Simulation summary

With HSE06, we obtain for Ga substituting for In (site 8 of 8) in In8As5Sb3 (Pm) (1 in 16) a substitution energy of 0.02 eV.

With optB88-vdW, we obtain for Hg on the Tl site (Hg<sub>Tl</sub>) (next to 2 At and 4 Br) in Tl<sub>4</sub>Br<sub>3</sub>At (Cmmm, no. 65) (1 of 16 replaced) a computed widest gap near the Fermi level of 1.210 eV and a computed gap between filled and empty levels of 0.000 eV.

Calculations on the (100) surface plane of HgZn<sub>2</sub>Te<sub>3</sub> (I-4m2, no. 119) (4.4-Å-thick slab) with PET-MAD-S 1.6 (machine-learned potential) yield a surface energy of 0.24 J/m2.

With HSE06, we obtain for a (110) film of Ti2TaBi (about 12 Å thick, with P for the outermost Bi) a computed band gap of 0.00 eV.

Calculations on Pd<sub>5</sub>BiAs (P4/mmm, no. 123) with v2-sregTM yield a density of states within about 0.4 eV of the Fermi level of 0.529 states/eV per atom.

With r2SCAN+SOC, we obtain for cubic ceric oxide a computed smallest direct gap of 2.231 eV. When it is measured, the smallest direct gap is 3.27 eV (cubic fluorite, powder, UV-vis absorption).

Calculations on the (110) surface plane of Sc<sub>5</sub>RhAu<sub>4</sub> (P4/mmm, no. 123) (9.4-Å-thick slab) with HSE12s (remark: doubtful: it includes the strain energy of another functional's geometry) yield a surface energy of 1.23 J/m2.

Calculations on the (11-20) surface of LaYBiTe (R3m) (4.5 Å film) with HSE06 yield a density of states within about 0.2 eV of the Fermi level of 0.565 states/eV per atom.

With HSE06, we obtain for the (100) surface plane of NiBiTe (Pmn2<sub>1</sub>, no. 31) (11.9-Å-thick slab) a computed band gap of 0.00 eV.

Calculations on RhAsS (P213) with r2SCAN yield a median energy of the optical transitions of 3.409 eV.

Calculations on a neutral He interstitial defect (He<sub>i</sub>) in Ba<sub>5</sub>Ag<sub>3</sub> (Fmmm, no. 69) (32-atom simulation cell, Ba-rich chemical potentials) with PBEsol yield a formation energy of 0.69 eV.

Calculations on Ga on the Ge site (Ga<sub>Ge</sub>) (site 2 of 4) in La<sub>2</sub>NiCuGe<sub>4</sub> (C2, no. 5) (1 of 16 replaced) with r2SCAN yield a substitution energy of 0.14 eV.

With r2SCAN, we obtain for the (100) surface plane of CdHg<sub>2</sub>S<sub>3</sub> (I-4m2, no. 119) (6.2-Å-thick slab) a surface energy of 0.35 J/m2.

With PBEsol, we obtain for the (11-20) surface plane of rock salt stannous telluride (Fm-3m, no. 225) (13.3-Å-thick slab) an ionization potential of 4.44 eV.

With PET-OMat-S (machine-learned potential), we obtain for Ag on the Ir site (Ag<sub>Ir</sub>) (site 2 of 2) in WFeIr<sub>6</sub> (P4/mmm, no. 123) (1 of 24 replaced) a substitution energy of 1.74 eV.

With WC, we obtain for In substituting for Hg (site 3 of 3) in Cd2Hg3Zn2Te7 (P1) (1 in 6) a computed gap between filled and empty levels of 0.000 eV.

Calculations on Ta on the vanadium site (Ta<sub>V</sub>) (site 4 of 4) in HfV<sub>8</sub>Mo<sub>3</sub> (P3m1, no. 156) (1 of 24 replaced) with HISS yield a density of states within about 0.4 eV of the Fermi level of 0.408 states/eV per atom.

Calculations on a neutral Mg-on-Zr antisite (Mg<sub>Zr</sub>) in Mg<sub>3</sub>Zr (P4/mmm, no. 123) (periodic cell with 32 atoms) with r2SCAN-L yield a density of states within about 0.4 eV of the Fermi level of 0.614 states/eV per atom.

With HSE06, we obtain for H on the O site (H<sub>O</sub>) (site 1 of 4) in Zn<sub>2</sub>Si<sub>3</sub>O<sub>8</sub> (C2/m, no. 12) (1 of 24 replaced) a substitution energy of 6.13 eV.

Calculations on Ti<sub>3</sub>Zn<sub>2</sub>O (P4<sub>1</sub>32, no. 213) with LDA yield a density of states within about 0.4 eV of the Fermi level of 0.843 states/eV per atom.

Calculations on a neutral Si monovacancy (V<sub>Si</sub>) in La<sub>2</sub>Ag<sub>2</sub>SiSn (P3m1, no. 156) (periodic cell with 24 atoms) with HISS (remark: doubtful: the cells may differ in a second way, such as a distortion that only some of them made, so their differences needn't come from the stated change) yield a density of states within about 0.4 eV of the Fermi level of 0.329 states/eV per atom.

Calculations on the (110) surface plane of CaAuInGa (C2/m, no. 12) (8.2-Å-thick slab) with PBEsol yield a surface energy of 1.00 J/m2.

With r2SCAN+D3(BJ)-ATM, we obtain for the (0001) surface plane of Ba<sub>8</sub>Sr<sub>6</sub>Ir (R-3, no. 148) (14.1-Å-thick slab) a work function of 2.44 eV.

With HISS, we obtain for Cd substituting for In (site 2 of 2) in NaScIn2Cl6 (R3) (1 in 8) a computed gap between filled and empty levels of 1.825 eV, a net spin moment of the cell of 1 μB and a largest spin moment on one atom of 0.515 μB.